DFT results

| Crystal | Symmetry | Case | Method | Remark | Result | measured |
|---|---|---|---|---|---|---|
| indium gallium scandium nitride In₂GaScN₄ | Pm | in the unit cell of In₂GaAlN₄ | DFT-r2SCAN | - | hole eff. mass (directional harmonic avg.) 0.488 m0 | - |
| HfSeS | - | sheet | DFT-PBEsol | - | ionization potential 5.67 eV | - |
| SiSn | F-43m | +1% uniaxial strain parallel to [111] | PET-OMat-S (machine-learned potential) | - | lowest zone-centre optic mode frequency (negative when imaginary) 332.0 cm^-1 | - |
| Ca3CrN3 | P63/m | at 5 GPa | DFT-PBE | - | cell length a 7.137 Å; c lattice constant 4.924 Å; mass per unit volume 3.276 g/cc; average nearest-neighbor distance 2.047 Å; ⟨d⟩ from the Ca site to its 5 NNs 2.518 Å | - |
| willemite-II Si3N4 | I-43d | -3% biaxial strain in the (111) plane | DFT-PBE | without LO-TO splitting | highest phonon wavenumber at q = 0 (without LO–TO splitting) 975 cm^-1 | unstrained Si3N4 (P63/m): highest zone-centre phonon = 1047 cm⁻¹ (Raman) |
| strontium scandium manganese oxide Sr₂ScMn₃O₇ | Pmmm | - | PBE+U | - | largest atomic spin magnetic moment 4.230 Bohr magnetons | - |
| OsSe2 | Pnnm | - | DFT-PBEsol | - | calculated lowest direct bandgap 0.801 eV | - |
| BAl₇N₈ | P3m1 | - | DFT-PBEsol | - | mass per unit volume 3.257 g/cc; average nearest-neighbor distance 1.825 Å; cell length a 3.057 Å; c lattice constant 19.64 Å; ⟨d⟩ from the B site to its 4 NNs 1.755 Å | - |